Ti3CoZn2 (space group No. 123) was studied in MS-PBEl (remark: doubtful: the cells may be in different spin or electronic states, so their differences needn't come from the stated change), where its electronic density of states near the Fermi level (within about 0.4 eV) equals 0.909 states/eV per atom. Within EAM (force field), D022 TaNi3 (space group I4/mmm) is found to have an atomic volume of 11.9 Å^3/atom. Experimentally, it has a volume of 12.26 Å³/atom (diffraction). Within v2-sregTM, Fe substituting for Nb in Li3NbO4 (space group I-43m) (1 in 4) is found to have a calculated largest eigenvalue gap in the neighborhood of the Fermi level of 1.733 eV and a calculated HOMO-LUMO energy gap ΔE_HL of 1.733 eV. Within r2SCAN meta-GGA, RbLi2AcBi2 (space group C2/m) is found to have a shear modulus (VRH average) of 18.62 GPa, a polycrystalline Young's modulus (Hill) of 43.99 GPa, a Poisson's ratio (Voigt–Reuss–Hill average) of 0.181, a polycrystalline longitudinal sound velocity of 2.803 km/s, a polycrystalline shear wave velocity of 1.748 km/s and a Θ_D (elastic) of 177.3 K. The neutral Sc_Ag defect (next to 5 Ag, 3 Sc and 2 Y) in YScAg4 (space group No. 65) (supercell size: 36 atoms) was studied in r2SCAN meta-GGA, where its avg. 1NN radial relaxation around the defect (+ outward, − inward) equals 0.062 Å and its maximum host-atom displacement equals 0.274 Å. The Sb_Al defect in B2 RuAl (space group No. 221) (6.25% Sb doping) was studied in HSE12s, where its electronic density of states near the Fermi level (within about 0.4 eV) equals 0.510 states/eV per atom. Within r2SCAN meta-GGA, the W_Pt defect in PtCoO2 (space group No. 166) (1 out of 7) is found to have an a-axis length of 2.822 Å, a length of lattice vector c of 17.90 Å, a mean distance between the dopant and its 2 nearest neighbours of 1.968 Å and a change in cell volume per atom of 0.592 %. The (010) surface of NaMn3O6 (space group C2/m) (12.6 Å film) was studied in r2SCAN meta-GGA, where its ionization potential equals 4.23 eV. the ScGa(100) surface (space group No. 63) (thickness t = 11.9 Å) was studied in r2SCAN+SOC, where its electronic density of states near the Fermi level (within about 0.2 eV) equals 0.909 states/eV per atom. the HfNi6Si6(10-11) surface (space group No. 191) (thickness t = 11.1 Å) was studied in DFT (PBEsol), where its surface energy γ equals 1.94 J/m². The neutral Pd_i defect in LaY3Pd12 (space group No. 123) (supercell size: 32 atoms) was studied in r2SCAN+SOC, where its electronic density of states near the Fermi level (within about 0.4 eV) equals 0.380 states/eV per atom. The Mo_Gd defect in hexagonal Gd2O3 (1 out of 12) was studied in r2SCAN meta-GGA, where its calculated HOMO-LUMO energy gap ΔE_HL equals 2.140 eV. Within r2SCAN+D3(BJ), the Zr_Cd defect in wurtzite CdS (space group No. 186) (1 out of 18) (remark: doubtful: the moment doesn't fit the electron count, so bands are partly filled on this k-mesh) is found to have a calculated largest eigenvalue gap in the neighborhood of the Fermi level of 1.808 eV and a calculated HOMO-LUMO energy gap ΔE_HL of 0.000 eV. In the lab, undoped CdS (P63mc) shows a band gap of 2.41 eV. Within HSE06 hybrid DFT, CaPt4Al6 (space group P-6m2) is found to have an electronic density of states near the Fermi level (within about 0.4 eV) of 0.315 states/eV per atom. Within PET-OMAD-S (machine-learned potential), the (0001) surface of ScAl2Si2 (space group P-3m1) (12.3 Å film) is found to have a surface energy γ of 0.99 J/m². ZnS (space group No. 156) was studied in r2SCAN meta-GGA, where its a-axis length equals 3.808 Å and its length of lattice vector c equals 24.93 Å. The (100) surface of BiSb3Te6 (space group Imm2) (8.7 Å film) was studied in AM05 (remark: doubtful), where its electronic density of states near the Fermi level (within about 0.2 eV) equals 0.326 states/eV per atom. A neutral Ni interstitial in SrNiGe2 (space group P2/m) (32-atom cell) was studied in r2SCAN meta-GGA, where its electronic density of states near the Fermi level (within about 0.4 eV) equals 0.416 states/eV per atom. Within r2SCAN meta-GGA, the CaAuInGa(010) surface (space group No. 36) (thickness t = 10.5 Å) is found to have an electronic density of states near the Fermi level (within about 0.2 eV) of 0.330 states/eV per atom. Within HSEsol, Cs2PuO2Cl4 (space group No. 12) is found to have a calculated energy gap of 2.84 eV. The (010) surface of Li2NiO3 (space group C2/m) (4.2 Å film) was studied in r2SCAN meta-GGA, where its largest atomic spin magnetic moment equals 1.850 Bohr magnetons. The Pt_Cu defect in PdCuAl2 (space group No. 123) (1 out of 8) was studied in optB88-vdW, where its electronic density of states near the Fermi level (within about 0.4 eV) equals 0.219 states/eV per atom. The Ta_U defect in UNCl (space group No. 129) (1 out of 8) was studied in DFT (PBEsol), where its net μ_spin per cell equals 15 Bohr magnetons and its largest atomic spin magnetic moment equals 1.598 Bohr magnetons. Se substituting for S in Np4SO3 (space group Pm-3m) (1 in 4) was studied in PBEsol+U (remark: doubtful), where its electronic density of states near the Fermi level (within about 0.4 eV) equals 0.448 states/eV per atom and its spin polarisation of the electronic states near the Fermi level equals 16.87 %.